First-principles data

| Crystal | Symmetry | System | Functional | Remark | Result | measured |
|---|---|---|---|---|---|---|
| rhombohedral SnGe5N8 | #166 | +1% [1-100] uniaxial strain | PBE | - | volume 10.9 Å³ per atom | - |
| CuInSe2 | P-4m2 | +3% uniaxial strain along [001] | PBE+D3(BJ) | - | volume 24.6 Å³ per atom | unstrained CuInSe2 (I-42d): volume 24.29 Å³/atom (diffraction) |
| tetragonal K2TaNbO6 | #99 | -1.5% [100] uniaxial strain | GLLB-SC | - | calculated smallest direct gap 4.394 eV | - |
| δ1-MoN | - | - | AM05 | - | volume 9.9 Å³ per atom | MoN (P63mc): volume 10.01 Å³/atom (diffraction) |
| CrB-type YSi | - | - | PBE | - | volume 21.7 Å³ per atom | - |
| trigonal Cd2Hg2S3Se | #156 | - | PET-OMat-S (machine-learned potential) | - | bulk modulus 49 GPa | - |
| orthorhombic Ta2O5 | #65 | +1.5% [100] uniaxial strain | PET-OMAD-S (machine-learned potential) | without LO-TO splitting | highest zone-center phonon 824 cm⁻¹ | - |
| rock-salt HfN | Fm-3m | - | optB88-vdW | - | density of states within about 0.2 eV of the Fermi level 0.310 states/eV per atom; mean Fermi velocity 10.70 10⁵ m/s; shear modulus (Hill average) 156.0 GPa; Young's modulus (Hill average) 393.9 GPa; elastic constant C11 602.6 GPa; elastic constant C12 113.4 GPa | shear modulus 202 GPa (cubic), Young's modulus 411 GPa (rock salt), C11 679 GPa (295 K, neutron scattering), C12 119 GPa (295 K, neutron scattering) |
| SnGe | P63/mmc | - | PBE | - | mean Fermi velocity 9.221 10⁵ m/s; energy relative to the Cm structure 124.9 meV/atom | - |
| tetragonal WRuGeSi3 | #99 | - | SevenNet-l3i5 (machine-learned potential) | - | shear modulus (Hill average) 71.60 GPa; Young's modulus (Hill average) 195.0 GPa; elastic constant C11 262.6 GPa; elastic constant C12 210.6 GPa; elastic constant C13 169.1 GPa; elastic constant C33 561.0 GPa | - |
| orthorhombic SnGeS4 | #65 | - | PBEsol | doubtful: it includes the strain energy of another functional's geometry | formation energy -0.15 eV per atom | - |
| orthorhombic TiCr2Sn6 | #21 | - | PBE | doubtful | magnetic moment 0.54 μB per atom | - |
| cubic BiSb | #216 | - | TPSS | - | formation energy 0.29 eV per atom | - |
| ZrTiSe4 | P2/m | +3% biaxial strain in the (100) plane, other dimensions held | LDA | doubtful | density of states within about 0.2 eV of the Fermi level 0.191 states/eV per atom | - |
| Ag3SI | R3 | - | r²SCAN | without LO-TO splitting | highest zone-center phonon 247 cm⁻¹ | - |
| rhombohedral Yb2RbTlS2Se2 | #160 | -3.6% (0001) biaxial strain, out-of-plane dimension fixed | PET-OMat-S (machine-learned potential) | - | energy relative to the unstrained cell 24.71 meV/atom; mean in-plane stress, positive in tension -4.253 GPa | - |